| formula | space group | case | method | remark | result | measured |
|---|---|---|---|---|---|---|
| Li2AgCd | - | (110) film, about 9 Å thick | vdW-DF-C09 | - | density of states within about 0.2 eV of the Fermi level 0.518 states/eV per atom | - |
| WSnS2Se2 | P3m1 | neutral Se vacancy (next to 3 W), 24-atom cell | DFT (PBE) | - | density of states within about 0.4 eV of the Fermi level 0.378 states/eV per atom | - |
| Hf3S4Se2 | - | neutral vacancy on the Se sublattice (site 2 of 2) in a sheet, 27-atom cell, chemical potentials of the pure elements | DFT (PBE) | - | defect formation energy 3.12 eV | - |
| Li2SnN2 | P-3m1 | - | DFT (r2SCAN) | - | volume 10.0 Å³ per atom | - |
| TiSTe | P3m1 | sheet, 2 layers | DFT (r2SCAN) | doubtful | density of states within about 0.2 eV of the Fermi level 0.316 states/eV per atom | - |
| Mn2RuPtP2 | Pmn2_1 | (100) slab, slab thickness = 7.3 Å | DFT (r2SCAN) | doubtful: it includes the strain energy of another functional's geometry | surface energy 1.42 J/m² | - |
| CaZrPt6 | P4/mmm | Ta-on-Zr substitution, 1-in-4 replacement | PET-OMAD-S (machine-learned potential) | - | substitution energy 0.95 eV | - |
| Li2CdPd | Fm-3m | - | DFT (r2SCAN) | - | lattice constant a 6.202 Å | - |
| Ba3SiO5 | I4/mcm | - | DFT (LDA) | - | calculated widest gap near the Fermi level 3.256 eV; calculated gap between filled and empty levels 3.256 eV | - |
| alpha-Ti | P6_3/mmc | (0001) slab, slab thickness = 6.9 Å | PW91 | - | work function 3.94 eV | work function 4.45 eV ((0001) face) |
| Ge7Si5 | Cm | neutral vacancy on the Si sublattice (site 4 of 5), 36-atom simulation cell, Si-rich chemical potentials | DFT (PBEsol) | - | defect formation energy 2.55 eV | - |
| MgInAlO4 | Imma | Zn-on-Al substitution, 1-in-4 replacement | DFT (PBEsol) | - | lattice constant a 5.966 Å; lattice constant b 6.164 Å; lattice constant c 8.609 Å; mean distance from the doped site to its 6 nearest neighbours 2.097 Å; change in volume per atom 1.452 % | - |